Simulation summary

We ran PBEsol+SOC on WCrO4 (Immm) and found that its largest spin moment on one atom is 2.550 μB and its largest orbital moment on one atom, in size is 0.052 μB. We ran r2SCAN on Cr2Se3 (R-3c) and found that its largest spin moment on one atom is 3.078 μB. Experimentally, Cr2Se3 (R-3) has an ordered moment of 2.6 μB (for Cr, 6.5 K, quoted from the magnetic structure study of Adachi et al.). When Rb2VMnF6 (Fm-3m) is calculated with HLE16, the largest spin moment on one atom is 4.734 μB. We ran HSE06 on CoFBr (P21/m) (on the lattice of CoFCl) and found that its largest spin moment on one atom is 2.708 μB.